Computed values

[PW91] magnesium nickel oxide (MgNiO2) [R-3m], under biaxial strain of -1.2% in the (0001) plane (remark: doubtful): hole conductivity effective mass (directional harmonic mean) = 5.629 m_e
[SevenNet-0 (machine-learned potential)] Ba-Pb compound BaPb3 [Pm-3m]: frequency of the lowest Γ-point optical mode (negative values denote imaginary frequencies) = -25.37 cm⁻¹
[r²SCAN] cesium rubidium manganese fluoride (Cs2RbMn2F7) [I4/mmm]: calculated gap between occupied and unoccupied bands at the sampled k-points (may overestimate the band gap, reported as 0 below 0.1 eV) = 3.72 eV
[r²SCAN+D3(BJ)] cadmium mercury sulfide (CdHgS2) [P-4m2]: C33 = 72.02 GPa, C44 = 22.65 GPa, polycrystalline Poisson's ratio ν (Hill average) = 0.388, v_L (polycrystal) = 3.655 km s⁻¹, speed of sound (shear waves, polycrystal) = 1.565 km s⁻¹, Θ_D (elastic) = 179.0 K
[WC] InH2F [P4/mmm] (remark: doubtful: it includes the strain energy of another functional's geometry): ΔH_f = -0.61 eV/atom
[SevenNet-l3i5 (machine-learned potential)] PtAgGa4 [P4/mmm] (remark: without LO-TO splitting): highest phonon wavenumber at q = 0 (without LO–TO splitting) = 183 cm⁻¹
[PBE+D3(BJ)] indium monotelluride (InTe) [R3m]: average volume per atom = 35.2 A^3/atom; vs experimental value: InTe (Fm-3m): volume 29.22 Å³/atom (diffraction)
[r²SCAN] β-gallium nitride: average volume per atom = 11.4 A^3/atom; vs experimental value: GaN (P63mc): volume 11.52 Å³/atom (diffraction)